DFT results

[PBE+D3(BJ)] ReMoS2Se2 (No. 8), -2.4% uniaxial strain along [010]: lattice parameter b = 3.095 Å
[r2SCAN+rVV10] Ge2OF2 (No. 12), -0.5% biaxial strain in the (001) plane (remark: doubtful: two programs disagree under rev-vdW-DF2): lattice parameter b = 7.632 Å, ⟨d_NN⟩ = 1.913 Å, d_max from Ge to its first coordination shell = 1.927 Å
[rev-vdW-DF2] HgSbNI2 (No. 38) (remark: doubtful): lattice parameter b = 10.90 Å
[DFT-PBEsol] CdCO (No. 24) (remark: doubtful): lattice parameter b = 6.433 Å
[DFT-PBEsol] AgCu3O2 (Cmce), -2% uniaxial strain along [100] (remark: doubtful): lattice parameter b = 6.912 Å
[DFT-PBEsol] HfSiO4 (No. 5) (remark: doubtful): lattice parameter b = 5.338 Å, lattice constant c = 9.792 Å, β (conventional cell) = 91.81 °
[DFT-PBE] Hg2K (No. 74): lattice parameter b = 8.166 Å, calculated density = 7.075 g/cm3 [measured: a = 5.16, b = 8.1, c = 8.77 Å (diffraction, on the paper's own axes), density 7.95 g/cm³ (α, Hg2K type, orthorhombic)]
[DFT-r2SCAN] ScTeCl, sheet, -2% uniaxial strain along a shortest lattice vector (remark: doubtful): lattice parameter b = 6.288 Å
[DFT-PBE] M-type TaLuO4 (No. 15) (remark: doubtful): lattice parameter b = 10.96 Å, average Lu-site bond length (8 nearest neighbors) = 2.343 Å
[DFT-PBEsol] InCuH2O2 (C2) (remark: doubtful): lattice parameter b = 5.734 Å
[DFT-r2SCAN] AgZnF3 (Pnma) (remark: doubtful): lattice parameter b = 7.914 Å
[DFT-r2SCAN] AgF2, sheet: lattice parameter b = 5.939 Å, ⟨d_NN⟩ = 2.086 Å, geometric thickness (center to center of the outermost atoms) = 1.805 Å